Computed values

r2SCAN meta-GGA gives orthorhombic Ni2Cu2In3Sn (space group Pmm2) (keeping the Au2Cu2In3Sn lattice) a computed energy band gap of 0.0 eV. r2SCAN meta-GGA predicts that orthorhombic GeTi2O6 (space group C222) has a computed energy band gap of 4.2 eV. DFT (PBEsol) gives Li2ScBiS4 (space group C2/m) a computed energy band gap of 1.5 eV. HSE06@PBE predicts that SnPt2S6 (space group P-31m) (-2% biaxial strain in the (0001) plane) has a computed energy band gap of 1.8 eV. GW (G0W0@PBEsol) predicts that cubic barium titanate (space group Pm-3m) has a computed energy band gap of 3.2 eV. Experiment gives it a band gap of 3.41 eV (thermal gap from high-temperature equilibrium conductivity (above 600 C), conductivity minimum vs PO2). DFT-LDA gives orthorhombic BaBiO2Cl (space group Cmcm) (-1% equibiaxial strain in (001)) a computed energy band gap of 3.3 eV. Measurements on unstrained BaBiO2Cl (Cmcm) find a band gap of 3.71 eV (powder, UV-vis diffuse reflectance). DFT (PBEsol) predicts that trigonal InY2AlN4 (space group P3m1) has a computed energy band gap of 1.1 eV. DFT-LDA predicts that orthorhombic AlB3N4 (space group Imm2) has a computed energy band gap of 2.3 eV. optB88-vdW predicts that cubic perovskite lanthanum aluminate (+2.25% [110]/[001] shear strain) has a computed energy band gap of 3.3 eV. In the lab, unstrained LaAlO3 (perovskite, R-3c) shows a band gap of 5.6 eV. AM05 predicts that rhombohedral Al5P4As (space group R3m) has a computed energy band gap of 1.3 eV. DFT (PBEsol) predicts that hexagonal cadmium sulfide has a computed energy band gap of 1.3 eV. When it is measured, the band gap is 2.58 eV (at 1.3 K). r2SCAN0 gives orthorhombic scandium niobate (space group Pmn2_1) a computed energy band gap of 5.0 eV. Experiment gives ScNbO4 (monoclinic wolframite-type, P2/c) a band gap of 4.8 eV (powder, UV-vis diffuse reflectance).